Computed values

Within r²SCAN, the (100) surface of Ni3Cu2Ga [Cmmm] (11.0 Å film) is found to have a computed E_gap of 0.0 eV.

Within r²SCAN+SOC, the (11-20) surface of KTlCl2 [R3m] (6.5 Å film) is found to have an EA of 2.0 eV.

Within HISS, a (100)-oriented LuPb2 surface [No. 139] (11.5 Å film) (remark: doubtful: it includes the strain energy of another functional's geometry) is found to have a surface energy per unit area of 0.7 J m⁻².

A neutral antimony interstitial (Sb(i)) in YZnSbO [No. 129] (32-atom cell, from the pure elements) was studied in N12 (remark: doubtful: it includes the strain energy of another functional's geometry), where its E_form equals 1.8 eV.

corundum-type dititanium trioxide was studied in HSE06, where its density of states N(E) averaged over approximately EF ± 0.4 eV equals 0.136 states/eV per atom.

Within SevenNet-l3i5+D3(BJ) (machine-learned potential), Cu2SnCl6 [R3] (remark: without LO-TO splitting) is found to have a top zone-centre optical mode of 295 1/cm.

Sc4Bi4TeSe3 [No. 107] was studied in HSE12s, where its density of states N(E) averaged over approximately EF ± 0.4 eV equals 0.233 states/eV per atom.

a (11-20)-oriented Pd2NiAu surface [No. 166] (8.3 Å film) was studied in AM05, where its density of states N(E) averaged over approximately EF ± 0.2 eV equals 1.498 states/eV per atom, its spin polarization near the Fermi level equals -68.86 % and its largest on-site spin moment equals 0.971 μ_B.

Within LDA, nickel substituting for gold (Ni(Au)) in UAu2Sn [No. 166] (1 in 16) is found to have a density of states N(E) averaged over approximately EF ± 0.4 eV of 1.862 states/eV per atom, a spin polarization near the Fermi level of 0.31 %, a total magnetic moment per cell of 0.148 μ_B and a largest on-site spin moment of 1.870 μ_B.

Within HISS, RbAu2AsS4 [No. 23] is found to have a computed E_gap of 2.8 eV.

Within vdW-DF3-opt2, a (001)-oriented Rh2Zn surface [No. 139] (21.9 Å film) (remark: doubtful: it includes the strain energy of another functional's geometry) is found to have a surface energy per unit area of 3.0 J m⁻².

Within HSE06, a (110)-oriented CoPd2Al3 surface [No. 123] (4.1 Å film) is found to have a density of states N(E) averaged over approximately EF ± 0.2 eV of 0.178 states/eV per atom, a spin polarization near the Fermi level of 25.09 % and a largest on-site spin moment of 1.844 μ_B.

Within PBEsol, yttrium substituting for tellurium (Y(Te)) in tellurium(VI) oxide (TeO3) [No. 167] (1 in 8) is found to have a total magnetic moment per cell of 3 μ_B and a largest on-site spin moment of 0.242 μ_B.

Within N12, chlorine substituting for gallium (Cl(Ga)) in digallium pentatelluride (Ga2Te5) [No. 87] (1 in 8) (remark: doubtful: it includes the strain energy of another functional's geometry) is found to have a substitutional energy of 2.1 eV.

Within r²SCAN+rVV10, Ti4IrCo [No. 123] is found to have a magnetic moment of 0.1 μB/atom.

Within PBEsol, MgSc5Zn4 [No. 123] is found to have a density of states N(E) averaged over approximately EF ± 0.2 eV of 0.987 states/eV per atom, a GH of 38.44 GPa, a modulus of elasticity (Hill average) of 97.75 GPa, a stiffness matrix element C11 of 107.5 GPa, a stiffness matrix element C12 of 53.87 GPa and a stiffness matrix element C13 of 61.15 GPa.

Within SevenNet-0 (machine-learned potential), sulfur substituting for oxygen (S(O)) (site 3 of 4) in hexagonal yttrium indate [No. 185] (1 in 18) is found to have a substitutional energy of 3.3 eV.

A (001) film of Y3Cu2Zn4 (about 8 Å thick (on the ordered crystal's own axes), with La for the outermost Y) was studied in r²SCAN, where its E_vac − EF equals 3.1 eV.

Zr2InGa2 [P4/mbm] was studied in PET-OMAD-S (machine-learned potential), where its stiffness matrix element C44 equals 86.65 GPa and its Voigt-Reuss-Hill Poisson ratio ν_VRH equals 0.270.

a (110)-oriented Rb2MgCdF6 surface [No. 225] (6.0 Å film) was studied in HSE12s (remark: doubtful: it includes the strain energy of another functional's geometry), where its surface energy per unit area equals 0.8 J m⁻².

a (10-10)-oriented CsNiI3 surface [No. 194] (13.7 Å film) was studied in PBEsol+DMFT (remark: not the ground state), where its largest lasting magnetic moment of any d shell in the paramagnetic regime equals 1.885 μ_B and its largest instantaneous d-shell magnetic moment equals 1.918 μ_B.

Co4NiSi5 [No. 83] was studied in r²SCAN, where its a-axis lattice constant equals 6.193 Å and its c lattice constant equals 2.750 Å.

Within PBEsol, uranium monoarsenide (UAs) [No. 225] is found to have an a-axis lattice constant of 5.685 Å, a density ρ of 11.31 g/cc, a ⟨dNN⟩ of 2.842 Å and a minimum interatomic distance of 2.842 Å. In the lab, UAs (Fm-3m) shows a = 5.779 Å (300 K) and a density of 10.77 g/cm³ (face-centred cubic).

In2GaP2As [No. 8] was studied in r²SCAN, where its computed max. energy gap near EF equals 0.843 eV and its computed electronic gap between occupied and empty levels equals 0.843 eV.

Indium substituting for gallium (In(Ga)) in Sc2ZnGa [No. 123] (1 in 8) was studied in HSE06, where its substitutional energy equals 0.4 eV.

Within r²SCAN, Cd6S5Se [No. 21] is found to have a bulk modulus K of 59 GPa.

Within PET-OMat-S+D3(BJ) (machine-learned potential), a (100)-oriented KNaSmTaO5 surface [No. 129] (8.5 Å film) is found to have a surface energy per unit area of 1.0 J m⁻².

Br substituting for Se in MgCdZn2Se4 [I-42m] (1 in 16) was studied in PBEsol, where its substitutional energy equals 1.0 eV.

a (101)-oriented RhAl8 surface [No. 139] (10.7 Å film) was studied in r²SCAN, where its density of states N(E) averaged over approximately EF ± 0.2 eV equals 0.387 states/eV per atom.

Within r²SCAN, gallium substituting for indium (Ga(In)) (next to 1 As and 3 Sb) in In3AlAs2Sb2 [No. 160] (1 in 12) is found to have a substitutional energy of -0.2 eV.

Pt substituting for Au in ZrAuAl2 [P4/mmm] (1 in 8) was studied in PBEsol, where its density of states N(E) averaged over approximately EF ± 0.4 eV equals 0.399 states/eV per atom.

Within MACE-MPA-0+D3(BJ) (machine-learned potential), CaMg2Hg3O6 [No. 12] is found to have a bulk modulus K of 88 GPa.